First-principles data

| Formula | Space group | System | Functional | Remark | Result | lab value |
|---|---|---|---|---|---|---|
| MnGa2As3O12 | C2 | - | PBE+U | - | magnetic moment 0.2 μB per atom | - |
| InGaN2 (indium gallium nitride) | P-4m2 | - | PBEsol | without LO-TO splitting | highest zone-center phonon 611 cm⁻¹ | - |
| HgPbO3 (mercury lead oxide) | R32 | - | SevenNet-l3i5 (machine-learned potential) | - | elastic constant C44 21.38 GPa; Poisson's ratio (Hill average) 0.406; longitudinal speed of sound in a polycrystal 3.674 km/s; transverse speed of sound in a polycrystal 1.458 km/s; elastic Debye temperature 198.2 K | - |
| Pd3Ni5 | Pm | +2.4% biaxial strain in the (001) plane, other dimensions held | SevenNet-0 (machine-learned potential) | - | energy relative to the unstrained cell 20.68 meV/atom; mean in-plane stress, positive in tension 10.10 GPa | - |
| α-Sn2P2O7 | - | -1.5% equibiaxial strain in (001) | LDA | - | energy relative to the unstrained cell 2.037 meV/atom; mean in-plane stress, positive in tension -1.570 GPa | - |
| V2MoReS8 (vanadium molybdenum rhenium sulfide) | - | ultrathin sheet, +4.5% in-plane uniaxial strain perpendicular to the shortest lattice vector, other dimensions fixed | PBEsol | - | work function 5.9 eV | - |
| Sn5Si9 (tin silicide) | R3m | +2.4% strain along [11-20], no Poisson relaxation | PBE | - | mean distance to the nearest neighbour 2.485 Å; shortest distance from Si to its first shell of neighbours 2.360 Å; longest distance from Si to its first shell of neighbours 2.641 Å | - |
| SiO2 | I4/mcm | - | HSE06@PBE | - | calculated smallest direct gap 7.208 eV | SiO2 (P42/mnm): optical gap = 8.75 eV (single crystal, 290 K, optical absorption threshold) |
| ScPb2TaO6 (scandium lead tantalum oxide) | Amm2 | +4.5% equibiaxial strain in (100) | SevenNet-0+D3(BJ) (machine-learned potential) | - | energy relative to the unstrained cell 24.70 meV/atom; mean in-plane stress, positive in tension 5.248 GPa | - |
| K4MgNi3F12 (potassium magnesium nickel fluoride) | Im-3m | - | PBE+U | - | volume 13 Å³ per atom | - |
| Hf-Zr compound HfZr3 | P63/mmc | +1.6% equibiaxial strain in (0001) | PBEsol | - | lattice constant a 6.456 Å; lattice constant c 5.027 Å; density 8.276 g/cm³; mean distance to the nearest neighbour 3.125 Å; shortest distance from Zr to its first shell of neighbours 3.125 Å; longest distance from Zr to its first shell of neighbours 3.239 Å | - |
| Ta3Nb2C5 (tantalum niobium carbide) | C2/m | - | PBE | - | density of states within about 0.2 eV of the Fermi level 0.337 states/eV per atom | - |
| FeI2 (iron iodide) | - | ultrathin sheet, both in-plane lattice constants changed by +1% | PBE | not the ground state | magnetic moment 1.3 μB per atom | - |
| HfSiO4 | P63mc | on the lattice of GeSiO4 | HSE06@PBE | - | calculated smallest direct gap 6.596 eV | - |
| ZnGeTi2O6 | R3 | - | PBE | - | electron effective mass 1.82 electron masses | - |
| Al3BN4 | Pm | - | PBEsol | - | volume 9 Å³ per atom | - |
| ZrTiSiGe | Pmmm | - | BLYP | - | density of states within about 0.2 eV of the Fermi level 0.515 states/eV per atom | - |
| MgSnO2 (magnesium tin oxide) | P4mm | - | PBE+D3(BJ) | - | electron effective mass 0.50 electron masses | - |
| TiCoNi2Al2 | P3m1 | +3% biaxial strain in the (0001) plane | PBEsol | - | calculated band gap 0.0 eV | - |
| YAlN2 (yttrium aluminum nitride) | R-3m | - | rev-vdW-DF2 | - | formation energy -1.5 eV per atom | - |
| fct CoPt | - | - | PBEsol | - | Drude plasma energy (along c) 6.612 eV; resistivity times mean free path, ρλ (mean over directions) 5.817 10⁻¹⁶ Ω m²; resistivity times mean free path, ρλ (in the basal plane) 5.442 10⁻¹⁶ Ω m²; resistivity times mean free path, ρλ (along c) 6.747 10⁻¹⁶ Ω m² | - |
| cubic perovskite KPbBr3 | - | - | SevenNet-l3i5 (machine-learned potential) | - | volume 43 Å³ per atom | - |
| Co2PtNiSi4 (cobalt platinum nickel silicide) | Pm | -1.2% uniaxial strain parallel to [010] | r2SCAN | - | longest distance from Ni to its first shell of neighbours 2.809 Å; mean transverse strain 0.455 % | - |
| TiWGe | P-62m | +0.5% biaxial strain in the (11-20) plane | r2SCAN | - | density of states within about 0.2 eV of the Fermi level 0.776 states/eV per atom; energy relative to the unstrained cell 0.554 meV/atom; mean in-plane stress, positive in tension 1.101 GPa | - |